Simulation summary

Calculations on RhO2 [Fm-3m] with BLYP yield a computed electronic band gap of 0.00 eV.
Calculations on Si2CGe [Cm] (+2% biaxial strain in the (001) plane) with GFN1-xTB (tight binding) yield a computed electronic band gap of 0.23 eV.
Calculations on ScAlSi2O7 [C2] with HSE06 yield a computed electronic band gap of 6.52 eV.
With LDA, we obtain for YBaCuFeO5 [P4mm] (+3% uniaxial strain along [001], other dimensions held) a computed electronic band gap of 0.00 eV.
With LAK, we obtain for AgCuAl3 [No. 156] a computed electronic band gap of 0.00 eV.
Calculations on Li2PbMgP2O8 [No. 147] with HSE06@PBE yield a computed electronic band gap of 6.45 eV.
Calculations on Y2FeCo3B4 [No. 21] (+1.2% uniaxial strain along [001]) with revPBE yield a computed electronic band gap of 0.00 eV.
With r2SCAN, we obtain for RuIrCu6Al8 [No. 65] a computed electronic band gap of 0.00 eV.
With LDA, we obtain for zincblende aluminum arsenide (-4.5% biaxial strain in the (110) plane, other dimensions held) a computed electronic band gap of 0.88 eV. As measured, unstrained AlAs (F-43m) has a band gap of 2.16 eV.
With LDA, we obtain for wurtzite gallium arsenide a computed electronic band gap of 0.43 eV. In experiments on GaAs (cubic, F-43m), the band gap is 1.4 eV (298 K).
With mBJ, we obtain for HgZn3S4 [P3m1] (+1.12% shear strain between [1-100] and [11-20]) a computed electronic band gap of 1.89 eV.
Calculations on InAlSe3 [No. 194] (at 6 GPa) with HSE06@PBE (remark: doubtful: the step to a band edge, which was taken from another method's bands, may not hold here) yield a computed electronic band gap of 0.86 eV.